Computed values

* Cu2MnF8 (space group I-42m): r2SCAN+U volume 10.4 Å³ per atom
* TlRbH₂Cl₄ (space group No. 97): r2SCAN+rVV10 volume 24.4 Å³ per atom
* Ba₄B₂ON₄ (space group No. 64): r²SCAN volume 19.2 Å³ per atom [lab value: volume = 19.11 Å³/atom (diffraction)]
* IrBiAc₂O₈ (space group No. 2): r²SCAN volume 16.3 Å³ per atom